First-principles data

Calculations on RbKPdBr$_{2}$Cl$_{2}$ (P2/m) with r2SCAN meta-GGA yield a calculated E$_{gap}$ of 1.54 eV.

Calculations on BaSF (C2/m) with HSEsol+SOC yield a calculated E$_{gap}$ of 3.58 eV. Experiment gives it a band gap of 2.7 eV (optical reflectance).

Calculations on CoNi5 (P4/mmm) (+1.6% uniaxial strain along [110], other dimensions held) with DFT (PBEsol) yield a softest optical mode frequency at q = 0 (negative if unstable) of 110.8 cm^-1.

With r2SCAN+rVV10, we obtain for PdGa (P213) a density of states within about 0.2 eV of the Fermi energy of 0.257 states/eV per atom.